DFT results

Within r2SCAN meta-GGA, Mo1 S3 [No. 74] (remark: doubtful: two programs disagree under PBEsol) is found to have a lattice constant c of 5.602 Å. Within DFT (PBEsol), Ga1 Ge3 Mn4 [No. 146] (+2.4% isotropic strain within the (101̄0) plane) is found to have a lattice constant c of 8.413 Å, a density of 8.006 g/cm³, a mean distance to the nearest neighbour of 2.400 Å, a shortest distance from Ge to its first shell of neighbours of 2.357 Å, a longest distance from Ge to its first shell of neighbours of 3.003 Å and a strain normal to the (10-10) plane of -1.837 %. CO2 [P42/mnm] was studied in HSE06+D3, where its lattice constant c equals 4.817 Å, its density equals 1.613 g/cm³ and its mean distance to the nearest neighbour equals 1.162 Å. As measured, CO2 (cubic, Pa-3) has a density of 1.56 g/cm³ (194 K). Within DFT (PBEsol), Gd1 Ni2 P2 [No. 139] ([100] axis strained uniaxially by +0.8%) is found to have a lattice constant c of 9.293 Å, a density of 8.062 g/cm³, a mean distance to the nearest neighbour of 2.394 Å, a shortest distance from Ni to its first shell of neighbours of 2.251 Å, a longest distance from Ni to its first shell of neighbours of 2.263 Å and a mean transverse strain of -0.194 %. SrPbSn2O6 [I-42m] (-1.5% biaxial strain in the (100) plane) was studied in HSE06 hybrid DFT, where its lattice constant c equals 8.112 Å, its density equals 7.969 g/cm³, its mean distance to the nearest neighbour equals 2.147 Å, its shortest distance from Sn to its first shell of neighbours equals 2.028 Å, its longest distance from Sn to its first shell of neighbours equals 2.052 Å and its strain normal to the (100) plane equals 1.252 %. SnGeSeTe [R3m] (+2% biaxial strain in the (10-10) plane) was studied in HSE06 hybrid DFT, where its lattice constant c equals 22.20 Å, its density equals 5.812 g/cm³, its mean distance to the nearest neighbour equals 2.807 Å, its shortest distance from Te to its first shell of neighbours equals 2.813 Å, its longest distance from Te to its first shell of neighbours equals 2.850 Å and its strain normal to the (10-10) plane equals -1.338 %. Within HSE06 hybrid DFT, MgCd2HgS4 [I-42m] (-0.8% uniaxial strain along [100]) is found to have a lattice constant c of 11.76 Å, a density of 4.830 g/cm³, a mean distance to the nearest neighbour of 2.488 Å, a shortest distance from Mg to its first shell of neighbours of 2.449 Å, a longest distance from Mg to its first shell of neighbours of 2.449 Å and a mean transverse strain of 0.333 %. Within r2SCAN meta-GGA, Ba2 In4 Ir1 Pt1 [No. 38] (remark: doubtful) is found to have a lattice constant c of 11.66 Å. Within r2SCAN meta-GGA, CdSnS [P3m1] (remark: doubtful) is found to have a lattice constant c of 5.461 Å. B5 Ga1 P6 [No. 156] (+3% isotropic strain within the (101̄0) plane) was studied in r2SCAN meta-GGA, where its lattice constant c equals 17.07 Å, its density equals 3.167 g/cm³, its mean distance to the nearest neighbour equals 2.022 Å, its shortest distance from B to its first shell of neighbours equals 2.000 Å, its longest distance from B to its first shell of neighbours equals 2.042 Å and its strain normal to the (10-10) plane equals -0.950 %. Within r2SCAN meta-GGA, Ga1 Ge1 Mn6 [No. 123] (-2% isotropic strain within the (100) plane) is found to have a lattice constant c of 7.263 Å, a density of 7.529 g/cm³, a mean distance to the nearest neighbour of 2.595 Å, a shortest distance from Ge to its first shell of neighbours of 2.590 Å, a longest distance from Ge to its first shell of neighbours of 2.678 Å and a strain normal to the (100) plane of 1.691 %. Au1 Mn1 Pd1 [No. 107] was studied in DFT (PBEsol) (remark: not the ground state; doubtful), where its lattice constant c equals 8.753 Å. Within r2SCAN meta-GGA, Al3 Nb2 Ni1 [No. 194] (-1.2% isotropic strain within the (101̄0) plane) is found to have a lattice constant c of 7.694 Å, a density of 6.217 g/cm³, a mean distance to the nearest neighbour of 2.543 Å, a shortest distance from Ni to its first shell of neighbours of 2.426 Å, a longest distance from Ni to its first shell of neighbours of 2.438 Å and a strain normal to the (10-10) plane of 0.645 %. Within r2SCAN meta-GGA, Mo2 Nb1 O6 [No. 136] (+1.5% isotropic strain within the (100) plane) is found to have a lattice constant c of 8.667 Å, a density of 6.096 g/cm³, a mean distance to the nearest neighbour of 1.982 Å, a shortest distance from O to its first shell of neighbours of 1.940 Å, a longest distance from O to its first shell of neighbours of 2.132 Å and a strain normal to the (100) plane of -1.871 %. Ag4 Co1 Cu3 [No. 156] (+1.5% isotropic strain within the (101̄0) plane) was studied in r2SCAN meta-GGA, where its lattice constant c equals 18.05 Å, its density equals 9.586 g/cm³, its mean distance to the nearest neighbour equals 2.672 Å, its shortest distance from Co to its first shell of neighbours equals 2.726 Å, its longest distance from Co to its first shell of neighbours equals 2.791 Å and its strain normal to the (10-10) plane equals -1.625 %. Within r2SCAN meta-GGA, Hg1 K4 P2 [No. 166] (+1% isotropic strain within the (112̄0) plane) is found to have a lattice constant c of 27.40 Å, a density of 2.740 g/cm³, a mean distance to the nearest neighbour of 2.926 Å, a shortest distance from P to its first shell of neighbours of 2.402 Å, a longest distance from P to its first shell of neighbours of 2.402 Å and a strain normal to the (11-20) plane of -0.592 %. Experimentally, unstrained Hg1 K4 P2 (R-3m) has a = 5.671, c = 26.977 Å (diffraction). Within HSE06 hybrid DFT, tetragonal CsPbBr₃ ([100] axis strained uniaxially by -3%) is found to have a lattice constant c of 6.054 Å, a density of 4.709 g/cm³, a mean distance to the nearest neighbour of 3.148 Å, a shortest distance from Pb to its first shell of neighbours of 2.995 Å, a longest distance from Pb to its first shell of neighbours of 3.027 Å and a mean transverse strain of 1.045 %. Experimentally, unstrained CsPbBr3 (orthorhombic, Pnma) has a density of 4.87 g/cm³ (300 K). Within DFT (PBEsol), Fe2 Ga2 Zr1 [No. 139] (remark: doubtful) is found to have a lattice constant c of 11.09 Å. Within HSE06 hybrid DFT, ordered FrNa₀.₅Li₀.₅Se [No. 115] ([100] axis strained uniaxially by -3%) is found to have a lattice constant c of 8.357 Å, a density of 5.383 g/cm³, a mean distance to the nearest neighbour of 3.093 Å, a shortest distance from Na to its first shell of neighbours of 2.815 Å, a longest distance from Na to its first shell of neighbours of 2.864 Å and a mean transverse strain of 1.058 %. C1 Co1 Er1 [No. 131] ([100] axis strained uniaxially by -0.8%) was studied in DFT (PBEsol), where its lattice constant c equals 6.697 Å, its density equals 9.291 g/cm³, its mean distance to the nearest neighbour equals 2.003 Å, its shortest distance from C to its first shell of neighbours equals 1.775 Å, its longest distance from C to its first shell of neighbours equals 1.790 Å and its mean transverse strain equals 0.182 %. Within r2SCAN meta-GGA, Al1 Cu3 [No. 194] (-1.5% isotropic strain within the (101̄0) plane) is found to have a lattice constant c of 4.125 Å, a density of 7.605 g/cm³, a mean distance to the nearest neighbour of 2.534 Å, a shortest distance from Cu to its first shell of neighbours of 2.527 Å, a longest distance from Cu to its first shell of neighbours of 2.617 Å and a strain normal to the (10-10) plane of 1.482 %. Within r2SCAN meta-GGA, Au3 In2 [No. 164] (-0.8% isotropic strain within the (101̄0) plane) is found to have a lattice constant c of 5.692 Å, a density of 12.85 g/cm³, a mean distance to the nearest neighbour of 2.789 Å, a shortest distance from Au to its first shell of neighbours of 2.769 Å, a longest distance from Au to its first shell of neighbours of 2.926 Å and a strain normal to the (10-10) plane of 1.582 %. In the lab, unstrained Au3 In2 (P-3m1) shows a = 4.537, c = 5.659 Å (X-ray diffraction). Within r2SCAN meta-GGA, H6 Na1 O6 P1 [No. 19] (at a pressure of 7.5 GPa) (remark: doubtful: two programs disagree under PBEsol) is found to have a lattice constant c of 11.18 Å. When H6 Na1 O6 P1 (P212121) is measured, a = 6.606, b = 7.275, c = 11.384 Å (diffraction, on the paper's own axes). Nb3 Si2 [No. 127] (-0.8% isotropic strain within the (100) plane) was studied in r2SCAN meta-GGA, where its lattice constant c equals 3.475 Å, its density equals 7.086 g/cm³, its mean distance to the nearest neighbour equals 2.528 Å, its shortest distance from Nb to its first shell of neighbours equals 2.583 Å, its longest distance from Nb to its first shell of neighbours equals 2.677 Å and its strain normal to the (100) plane equals 0.647 %.